DFT results

## K₂CaC₂O₆ [R3̄m, No. 166]
BEEF-vdW results
incompressibility: 44 GPa
measured: bulk modulus 46.9 GPa (single crystal, 295 K, single-crystal and powder synchrotron XRD in a diamond anvil cell)

## Ni3V2O8 [Cmce]
r2SCAN+U results
incompressibility: 142 GPa
measured: bulk modulus 139 GPa (orthorhombic, kagome staircase, 298 K, third-order Birch-Murnaghan fit, hydrostatic data to 7.6 GPa, high-pressure powder XRD)

## LaAgSb2 [P4/nmm]
optB88-vdW results
lattice parameter a: 4.439 Å
c lattice constant: 10.912 Å
measured: a = 4.39, c = 10.84 Å (tetragonal high-temperature phase)

## ytterbium hexaboride [Pm3̄m, No. 221]
vdW-DF3-opt2 results
lattice parameter a: 4.102 Å
measured: a = 4.14 Å (cubic)